Computed values

According to G₀W₀@r2SCAN, chalcopyrite magnesium silicon arsenide (start: r²SCAN) has a smallest direct quasiparticle gap from G0W0 on top of r2SCAN of 2.09 eV and a lowest direct bandgap relative to the fundamental bandgap (one-shot GW from r2SCAN) of 0.00 eV. Experiment gives it a band gap of 1.83 eV.

At the G₀W₀@r2SCAN level, corundum-type diindium trisulfide shows a smallest direct quasiparticle gap from G0W0 on top of r2SCAN of 1.75 eV and a lowest direct bandgap relative to the fundamental bandgap (one-shot GW from r2SCAN) of 0.23 eV. Experiment gives In2S3 (β, tetragonal, spinel type, I41/amd) a smallest direct gap of 2.03 eV.

At the G₀W₀@r2SCAN level, KGa3 in I-4m2, no. 119 (start: r²SCAN) shows a smallest direct quasiparticle gap from G0W0 on top of r2SCAN of 0.74 eV and a lowest direct bandgap relative to the fundamental bandgap (one-shot GW from r2SCAN) of 0.12 eV.

At the G₀W₀@r2SCAN level, Rb4OBr2 in I4/mmm, no. 139 (start: r²SCAN) shows a smallest direct quasiparticle gap from G0W0 on top of r2SCAN of 2.56 eV and a lowest direct bandgap relative to the fundamental bandgap (one-shot GW from r2SCAN) of 0.00 eV.

According to G₀W₀@r2SCAN, Dy2Sn2O7 (dysprosium stannate) in Fd-3m, no. 227 (remark: 4f levels left out) has a smallest direct quasiparticle gap from G0W0 on top of r2SCAN of 5.22 eV and a lowest direct bandgap relative to the fundamental bandgap (one-shot GW from r2SCAN) of 0.00 eV.

According to G₀W₀@r2SCAN, chalcopyrite lithium indium ditelluride has a smallest direct quasiparticle gap from G0W0 on top of r2SCAN of 2.72 eV and a lowest direct bandgap relative to the fundamental bandgap (one-shot GW from r2SCAN) of 0.00 eV. As measured, it has a band gap of 1.5 eV (tetragonal, direct).

According to G₀W₀@r2SCAN, Cd4Se3S in Pmn21, no. 31 has a smallest direct quasiparticle gap from G0W0 on top of r2SCAN of 1.90 eV and a lowest direct bandgap relative to the fundamental bandgap (one-shot GW from r2SCAN) of 0.00 eV.

At the G₀W₀@r2SCAN level, chalcopyrite silver gallium disulfide in I-42d, no. 122 shows a smallest direct quasiparticle gap from G0W0 on top of r2SCAN of 2.39 eV and a lowest direct bandgap relative to the fundamental bandgap (one-shot GW from r2SCAN) of 0.00 eV. Experiment gives it a band gap of 2.6 eV.

At the G₀W₀@r2SCAN level, SrCaSn in Pnma (start: r²SCAN) shows a smallest direct quasiparticle gap from G0W0 on top of r2SCAN of 0.84 eV and a lowest direct bandgap relative to the fundamental bandgap (one-shot GW from r2SCAN) of 0.00 eV.

According to G₀W₀@r2SCAN, BaTa2O6 (barium metatantalate) in P-31m, no. 162 has a smallest direct quasiparticle gap from G0W0 on top of r2SCAN of 6.81 eV and a lowest direct bandgap relative to the fundamental bandgap (one-shot GW from r2SCAN) of 0.14 eV. In experiments on BaTa2O6 (tetragonal, P4/mbm), the band gap is 3.8 eV.

According to G₀W₀@r2SCAN, Sr2P2Se6 in P21/c, no. 14 has a smallest direct quasiparticle gap from G0W0 on top of r2SCAN of 3.85 eV and a lowest direct bandgap relative to the fundamental bandgap (one-shot GW from r2SCAN) of 0.00 eV.